## K1 Ni2 P2 Sb2 in Immm
PBEsol results
density of states N(E) averaged over approximately EF ± 0.2 eV: 0.416 states/eV per atom

## As1 La4 Te2 Ti1 in P2/m
HSE06 results
theoretical band gap: 0.0 eV

## Cu1 F6 Rb1 in R-3m
PET-MAD-S 1.6 (machine-learned potential) results
C44: 3.86 GPa
isotropic Poisson ratio (VRH): 0.353
polycrystalline longitudinal sound velocity: 2.864 km s⁻¹
vt (polycrystal): 1.365 km s⁻¹
Debye temperature derived from elastic moduli: 185.0 K

## Ir2Ni3 in I4/mmm
PBEsol results
remark: doubtful
mean nearest-neighbour (NN) spacing: 2.519 angstrom
unit-cell edge length c: 17.28 angstrom

## As4 Ge1 S7 in P-3m1
LDA results
heat of formation: -0.2 eV atom⁻¹

## Cs2 Li4 O6 Re1 in P-3m1
PET-OMat-S (machine-learned potential) results
lowest Γ-point phonon frequency excluding acoustic modes (imaginary reported as negative): -108.7 cm^-1

## Mg6 S7 Se2 Te1 Zn4 in Pm
PBEsol results
theoretical band gap: 0.8 eV

## Ba1 Bi1 O6 Pb1 Sn1 in F-43m
PBEsol results
heat of formation: -1.6 eV atom⁻¹

## Cu1 Mg1 P1 in P4/nmm
LDA results
remark: doubtful: the gap is so narrow that the bands may be crossed or inverted
theoretical band gap: 0.1 eV

## perovskite-type Mn4C, uniaxial [001] strain of +1.2%
LDA results
remark: doubtful
density of states N(E) averaged over approximately EF ± 0.2 eV: 0.871 states/eV per atom
spin polarization around the Fermi energy: 51.85 %
largest atomic spin magnetic moment: 2.751 Bohr magnetons
magnetocrystalline anisotropy K per atom (K > 0 for an easy axis): -0.003 meV/atom
magnetocrystalline anisotropy energy per unit volume (positive values favor an easy axis): -0.043 MJ/m³
orbital magnetic moment of the most magnetic element: 0.025 Bohr magnetons

## In4GaN5 in I-4
vdW-DF-C09 results
heat of formation: -0.3 eV atom⁻¹

## Bi1 N2 Sb1 Sr6 in Fm-3m
r²SCAN results
hole effective mass (harmonic mean over directions): 0.238 m_e

## S4 Sn2 Te2 Zr1 in P-3m1
r²SCAN+rVV10 results
density: 5.050 g/cm³
mean nearest-neighbour (NN) spacing: 2.671 angstrom
lattice constant a: 3.794 angstrom
unit-cell edge length c: 18.78 angstrom
average nearest-neighbor distance at the 3-coordinate Sn site: 2.616 angstrom

## C3Si in Pmma
LDA results
mean atomic volume: 8 Å³/atom

## Mg1 Pb2 Te4 Zn1 in Pm
TASK results
theoretical band gap: 2.2 eV

## BiAsO4 in I41/amd
AM05 results
mean atomic volume: 15 Å³/atom
lab value: BiAsO4 (P21/c): volume 13.35 Å³/atom (diffraction)

## Au1 In1 Sr1 in Pnma, +0.75% equibiaxial strain in (001)
HSE06 results
theoretical band gap: 0.0 eV

## Cd3 Pb2 Se6 Sn1 in P3m1
r²SCAN results
median energy of optical transitions: 2.921 eV

## Al3 Co2 Mo3 in Pmm2
MACE-MPA-0 (machine-learned potential) results
heat of formation: -0.1 eV atom⁻¹

## Cd6 Mo1 in Fm-3m
LDA results
mean atomic volume: 20 Å³/atom

## Al2 As2 Ga1 P1 in Imm2
PBEsol results
ε(0): 12

## Fe1 Ga5 in I4/mcm
PBEsol results
remark: without LO-TO splitting
highest optical phonon frequency at Γ: 334 cm^-1

## S8 Sn3 Ti1 in P3m1
r²SCAN+D3(BJ) results
lattice constant a: 3.603 angstrom
unit-cell edge length c: 23.65 angstrom
density: 4.125 g/cm³
mean nearest-neighbour (NN) spacing: 2.531 angstrom
smallest first-neighbour distance of titanium: 2.464 angstrom
longest Ti bond length in the first coordination shell: 2.466 angstrom

## Be1 Mg1 Mn2 Te4 in Cm, uniaxial [010] strain of +4.5%
r²SCAN results
electron effective mass: 1.94 m_e

## CoPt in P-3m1, +0.5% biaxial strain in the (0001) plane
LAK results
mean atomic volume: 14 Å³/atom
lab value: unstrained CoPt (P4/mmm): volume 13.34 Å³/atom (diffraction)

## NbSb in P213
r²SCAN results
mean atomic volume: 20 Å³/atom

## CoGeOS in P4/nmm
r²SCAN results
density of states N(E) averaged over approximately EF ± 0.2 eV: 0.460 states/eV per atom

## MgCd2Hg2Te5 in Imm2, +1.5% biaxial strain in the (001) plane
evGW0@r²SCAN results
theoretical minimum direct band gap: 0.973 eV

## Au1 In1 Sn1 in R3m
MS-PBEl results
remark: doubtful
mean Fermi velocity ⟨vF⟩: 10.77 10⁵ m/s

## Al1 Ga1 P2 in P3m1, +1% equibiaxial strain in (0001)
LDA results
mean atomic volume: 20 Å³/atom

## Ga1 Ni2 Ti1 in P4/mmm
HSEsol results
C13: 131.7 GPa
C33: 254.3 GPa
C44: 71.81 GPa
isotropic Poisson ratio (VRH): 0.333
polycrystalline longitudinal sound velocity: 5.820 km s⁻¹
vt (polycrystal): 2.911 km s⁻¹

## C15 NpNi2
rVV10 results
magnetic moment per atom: 1.3 μB/atom
lab value: saturation moment per atom 0.4 μB